DFT results

cubic aluminum monophosphide / PBE / static εr 10.4; vs experimental value: static permittivity 9.8 (zincblende, 298 K)
chalcopyrite-type zinc germanium diphosphide / PBEsol (remark: without LO-TO splitting) / maximum zone-center phonon frequency (no LO-TO splitting) 386 1/cm; vs experimental value: highest zone-centre phonon 399 cm⁻¹ (optical phonon spectroscopy)